Sc2PCl [Fmmm, no. 69] was studied in DFT (PBEsol), where its mean atomic volume equals 19.3 Å³/atom. Sn3Si5C4Ge4 [P3m1] was studied in DFT (PBEsol), where its density of states N(E) averaged over approximately EF ± 0.4 eV equals 0.200 states/eV per atom. A two-dimensional crystal of ordered Mg0.5Cd0.5Cl2 (uniaxial ΔL/L0 = +1% along the in-plane direction orthogonal to a shortest lattice vector) was studied in DFT (PBEsol), where its strain energy per atom equals 0.180 meV per atom and its in-plane uniaxial stress (+ tensile, − compressive) equals 0.316 N/m. Within DFT (PBEsol), Cu2O [Pn-3m] (+0.75% biaxial strain in the (001) plane) is found to have a density of 6.260 g/cm³, an average nearest-neighbour interatomic distance of 1.834 Å, a minimum first-shell coordination distance d_min of Cu of 1.834 Å, a longest Cu–X distance (X = first-shell neighbor) of 1.834 Å and a relative change in the (001) interplanar spacing of -1.340 %. Experiment gives unstrained Cu2O (cuprite, Pn-3m) a density of 6.15 g/cm³ (from specific gravity). Within rev-vdW-DF2, Ge4SSe2Te [Pm, no. 6] (shear strain of +2.25% between the [100] and [010] directions) (remark: doubtful) is found to have an average electron effective mass of 0.21 m₀. MnCl2 [C2/m, no. 12] (shear strain of +0.75% between the [100] and [010] directions) was studied in rev-vdW-DF2, where its average nearest-neighbour interatomic distance equals 2.518 Å, its minimum first-shell coordination distance d_min of Cl equals 2.518 Å and its longest Cl–X distance (X = first-shell neighbor) equals 2.529 Å. Within PBE0@PBE, SiC [P3m1] is found to have a calculated Eg (direct) of 4.562 eV. Experimentally, SiC (3C, F-43m) has a smallest direct gap of 6.0 eV (298 K). Within PET-OMat-S (machine-learned potential), Si2N2O [Cmc21] (+2% uniaxial strain along [100]) is found to have a strain energy per atom of 4.189 meV per atom and a uniaxial stress (tension positive) of 5.558 GPa. Within DFT-LDA, ZnO [P4/nmm, no. 129] (remark: without LO-TO splitting) is found to have a highest phonon wavenumber at q = 0 (without LO–TO splitting) of 605 cm-1. In the lab, ZnO (P63mc) shows a highest zone-centre phonon of 551.7 cm⁻¹ (single crystal, 10 K, inelastic neutron scattering). In2Ag [Fm-3m, no. 225] was studied in AM05, where its mean atomic volume equals 23.8 Å³/atom. When In2Ag (I4/mcm) is measured, the volume is 22.17 Å³/atom (diffraction). Within PET-MAD-S 1.6 (machine-learned potential), In5BN6 [P31m, no. 157] is found to have a min. optical phonon freq. at Γ (imag. as negative) of 99.61 cm-1. Within HSE06 hybrid DFT, PdCuNa4F8 [P-1, no. 2] ((001) plane strained biaxially by +1.2%) is found to have a maximum local spin moment of 0.812 μB. AgNa2I3 [P-3m1, no. 164] ((0001) plane strained biaxially by +1.6%) was studied in HSE06@PBE, where its calculated band-gap energy equals 3.57 eV. Ga3In2BSb6 [P3m1, no. 156] was studied in PET-MAD-S 1.6 (machine-learned potential), where its mean atomic volume equals 29.0 Å³/atom. TiZnLi2H8 [P-1, no. 2] was studied in PET-OMat-S (machine-learned potential) (remark: doubtful: it relaxed to a cell whose proportions differ from the given one's by over 8%), where its min. optical phonon freq. at Γ (imag. as negative) equals -27.70 cm-1. Within DFT (PBEsol), Co2RuTa [P4/mmm, no. 123] is found to have a Debye temperature ΘD from the average sound velocity of 465.3 K. Pt18Co3Ti6Zr [P-3m1, no. 164] was studied in DFT (PBE), where its a equals 5.551 Å and its c-axis lattice parameter equals 15.81 Å. ZnPbSe2 [R-3m, no. 166] was studied in PET-MAD-S 1.6 (machine-learned potential), where its mean atomic volume equals 23.7 Å³/atom. NiFeCl4 [Cmmm, no. 65] was studied in DFT (PBE), where its formation energy from the elements equals -0.66 eV per atom. Within DFT (PBEsol), GeSiO4 [C2] (+1.5% uniaxial strain along [100], other dimensions held) is found to have an average electron effective mass of 0.59 m₀. Within DFT (PBE), Sn5Ge [Cm, no. 8] ((010) plane strained biaxially by +2.4%) is found to have a density of states N(E) averaged over approximately EF ± 0.4 eV of 0.142 states/eV per atom, a strain energy per atom of 7.633 meV per atom and a mean in-plane normal stress in the tension-positive convention of 1.394 GPa. Within MACE-MPA-0+D3(BJ) (machine-learned potential), ordered CuCl0.5I0.5 [P4mm, no. 99] is found to have a formation energy from the elements of -0.36 eV per atom. ZnAg2C4N4S4 [C2/c, no. 15] was studied in DFT (PBEsol), where its minimum first-shell coordination distance d_min of C equals 1.176 Å and its longest C–X distance (X = first-shell neighbor) equals 1.178 Å. Within HSE06 hybrid DFT, TaLaO4 [P-4m2, no. 115] is found to have a calculated band-gap energy of 3.53 eV.